Calculated properties

Formula; Symmetry; System; Functional; Result; experiment
Ru3RhN; Pm-3m; -; DFT-r2SCAN; mean atomic volume 13 Å³/atom; -
ordered GaP0.5As0.5; Pmn2_1; biaxial ε∥ = -1%, (001) plane; DFT-r2SCAN; ε(0) 12; -
ordered Si0.5Ge0.125Sn0.375; Cm; -; DFT-PBEsol; DOS within ~0.2 eV of EF 0.038 states/eV per atom; -
cubic barium titanate; Pm-3m; -; DFT-PBEsol; mean atomic volume 13 Å³/atom; volume 12.86 Å³/atom (diffraction)